Calculated properties

| Crystal | Symmetry | Case | Theory | Volume [A^3/atom] | expt. |
|---|---|---|---|---|---|
| low clinoferrosilite (ferrous metasilicate) | - | - | r2SCAN+rVV10 | 11 | FeSiO3 (Pbca): volume 10.94 Å³/atom (diffraction) |
| Ti₃VN₄ | Pm-3m, no. 221 | - | PBEsol | 9 | - |
| CuInO | P4/nmm, no. 129 | - | r²SCAN | 13 | - |
| ZnSc₂TeO₆ | Pnma, no. 62 | spin polarisation off | r2SCAN+rVV10 | 13 | - |
| titanium tritelluride (TiTe₃) | P2₁/m, no. 11 | spin polarisation off | r2SCAN+rVV10 | 27 | - |
| manganese orthogermanate (Mn₂GeO₄) | P-42m, no. 111 | - | r²SCAN | 14 | - |
| LiSi2BN4 | I-4 | - | r²SCAN | 8 | - |
| BaMn₂N₂ | Pnma, no. 62 | - | r²SCAN | 15 | - |